Simulation summary

Crystal & Space group & System & Functional & Static permittivity & lab value \\
\hline
Li2O & Fm-3m & +1.6% biaxial strain in the (111) plane, other dimensions held & GGA-PBEsol & 7.8 & Li2O (Fm-3m): static permittivity = 8.06 (by infrared reflectivity, on a single crystal) \\